Calculations on CaFe₂O₄ (monocalcium ferrite) [Cmcm] (+2% [001] uniaxial strain) with DFT-PBEsol yield a mean density of states in a window of roughly ±0.4 eV centred on EF of 0.671 states/eV per atom, a spin polarisation in the vicinity of the Fermi level of -30.98 %, a maximum spin magnetic moment on a single atom of 3.211 μ_B, an E_strain of 2.023 meV atom⁻¹ and a uniaxial stress σ (positive in tension) of 3.859 GPa. When unstrained CaFe2O4 (Pnma) is measured, the ordered moment is 4 μB (for Fe, 4.2 K). With DFT-PBEsol, we obtain for TaPO₅ [C2/c] ((100) plane strained biaxially by -1.2%) an average volume per atom of 12.6 A^3/atom. When unstrained TaPO5 (P21/c) is measured, the volume is 14.08 Å³/atom (diffraction). Calculations on niobium gallium carbide MAX phase with PET-OMat-S (machine-learned potential) yield a bulk modulus of 174 GPa. Calculations on ceria (CeO2) [Fm-3m] with DFT (r2SCAN) yield a formation energy of -3.72 eV per atom. In experiments on it, the formation enthalpy is -1088.7 kJ/mol (298 K). Calculations on MnFePt₃Ni₃ [P4mm] with SevenNet-l3i5 (machine-learned potential) yield a bulk modulus of 268 GPa. Calculations on Mo2S3Se [C2/m] (+1.6% biaxial strain in the (100) plane, other dimensions held) with PBE+D3(BJ) (remark: doubtful) yield an electron effective mass of 0.65 m₀. Calculations on SnGe [F-43m] with DFT (LDA) yield a formation energy of 0.02 eV per atom. Calculations on AlInGa₄P₄As₂ [Cm] (+2% biaxial strain parallel to (100), zero out-of-plane strain) with DFT-PBEsol yield an average distance from each atom to its closest neighbor of 2.421 Å, a shortest Al–neighbor distance in the first coordination shell of 2.431 Å and a distance from Al to its farthest first-shell neighbor of 2.468 Å.